Computed values

* MgBiSbF12 (P1), +3% biaxial strain in the (001) plane, other dimensions held: r2SCAN+D3(BJ) (remark: without LO-TO splitting) highest zone-center phonon frequency 691 cm-1
* rhombohedral Ga5N2As3 (R3m), at 3 GPa: PBEsol (remark: without LO-TO splitting) highest zone-center phonon frequency 617 cm-1
* monoclinic potassium lanthanum niobium oxide KLa2NbO6 (C2/m): Hartree-Fock (remark: without LO-TO splitting) highest zone-center phonon frequency 868 cm-1
* TaNbAs4 (Cm), +3% uniaxial strain along [001], other dimensions held: GAM (remark: without LO-TO splitting) highest zone-center phonon frequency 260 cm-1
* monoclinic BeZn4Se2Te3 (Cm): PBEsol (remark: without LO-TO splitting) highest zone-center phonon frequency 481 cm-1
* monoclinic ordered In0.75Ga0.25P0.75As0.25 (Pm), at 2 GPa: HSE06 (remark: without LO-TO splitting) highest zone-center phonon frequency 364 cm-1
* tetragonal Mg-Zn-Sn compound Mg4ZnSn (P4/mmm): rVV10 (remark: without LO-TO splitting) highest zone-center phonon frequency 233 cm-1
* TiTaCu2Ge4 (P4mm): PET-OMat-S (machine-learned potential) (remark: without LO-TO splitting) highest zone-center phonon frequency 247 cm-1
* cubic Mo-Pt compound MoPt3 (Pm-3m), on the lattice of CrPt3: r²SCAN (remark: without LO-TO splitting) highest zone-center phonon frequency 193 cm-1
* AuO2F6 (P-1), at 2 GPa: HSE06+D3(BJ) (remark: without LO-TO splitting) highest zone-center phonon frequency 2012 cm-1
* chalcopyrite ZnSnP2 (I-42d): PBEsol (remark: without LO-TO splitting) highest zone-center phonon frequency 350 cm-1
* chalcopyrite AgTlSe2 (I-42d): PET-OMAD-S (machine-learned potential) (remark: without LO-TO splitting) highest zone-center phonon frequency 176 cm-1
* tetragonal ordered Cd0.75Mg0.25Se (I-42m): PET-OMAD-S (machine-learned potential) (remark: without LO-TO splitting) highest zone-center phonon frequency 273 cm-1
* cubic Ge3N4 (I-43d): r²SCAN (remark: without LO-TO splitting) highest zone-center phonon frequency 854 cm-1; vs experiment: Ge3N4 (Fd-3m): highest zone-centre phonon = 854 cm⁻¹ (polycrystal, Raman)
* skippenite (Bi2Se2Te) (R-3m), +1.5% biaxial strain in the (0001) plane, other dimensions held: LDA (remark: without LO-TO splitting) highest zone-center phonon frequency 161 cm-1; vs experiment: unstrained Bi2Se2Te (rhombohedral tetradymite-type, R-3m): highest zone-centre phonon = 159 cm⁻¹ (300 K, polarised micro-Raman)
* tetragonal Pt-Au compound Pt2Au (I4/mmm): HSE06 (remark: without LO-TO splitting) highest zone-center phonon frequency 160 cm-1
* trigonal beryllium zinc telluride BeZn2Te3 (P3m1), at 1 GPa: HSE06 (remark: without LO-TO splitting) highest zone-center phonon frequency 481 cm-1
* tetragonal potassium lithium vanadium oxide KLi2VO4 (I-42m): PBEsol (remark: without LO-TO splitting) highest zone-center phonon frequency 819 cm-1
* rhombohedral MgCdZnWO6 (R3): PBEsol (remark: without LO-TO splitting) highest zone-center phonon frequency 808 cm-1
* Al2PSb (Pmc21), at 2 GPa: r²SCAN (remark: without LO-TO splitting) highest zone-center phonon frequency 439 cm-1
* Sn2Pt2S7Te (Cm), +5.4% shear strain between [001] and [010]: r²SCAN (remark: without LO-TO splitting) highest zone-center phonon frequency 337 cm-1
* hexagonal Sr-Pt-Ga compound SrPt3Ga2 (P6/mmm): HSE06 (remark: without LO-TO splitting) highest zone-center phonon frequency 241 cm-1
* tetragonal molybdenum gallium germanide Mo4GaGe (P4/mmm): PBEsol (remark: without LO-TO splitting) highest zone-center phonon frequency 242 cm-1
* monoclinic Ba-Ca-Ni compound BaCaNi (P21/m), +2% uniaxial strain along [100]: PBEsol (remark: without LO-TO splitting) highest zone-center phonon frequency 179 cm-1
* orthorhombic magnesium lutetium oxide MgLu3O (Pmmm): SevenNet-l3i5 (machine-learned potential) (remark: doubtful: it relaxed to a cell whose proportions differ from the given one's by over 8%; without LO-TO splitting) highest zone-center phonon frequency 378 cm-1
* trigonal In6PAs4Sb (P3m1): PET-OMat-S (machine-learned potential) (remark: without LO-TO splitting) highest zone-center phonon frequency 283 cm-1
* hexagonal WC (P-6m2), +1.6% uniaxial strain along [0001]: SevenNet-0 (machine-learned potential) (remark: without LO-TO splitting) highest zone-center phonon frequency 447 cm-1
* tetragonal Mg-Zr-Al compound MgZr6Al (P4/mmm): PET-OMat-S (machine-learned potential) (remark: without LO-TO splitting) highest zone-center phonon frequency 261 cm-1
* monoclinic Hf-Ti-Mn compound HfTi4Mn (C2/m): r²SCAN (remark: without LO-TO splitting) highest zone-center phonon frequency 298 cm-1
* tetragonal WOCl4 (I4), +1% biaxial strain in the (001) plane, other dimensions held: r2SCAN+rVV10 (remark: without LO-TO splitting) highest zone-center phonon frequency 820 cm-1
* Bi2Pd (Fm-3m): PBEsol (remark: without LO-TO splitting) highest zone-center phonon frequency 115 cm-1
* orthorhombic silver rhodium fluoride AgRhF4 (Cmmm): HSE06+D3(BJ) (remark: without LO-TO splitting) highest zone-center phonon frequency 562 cm-1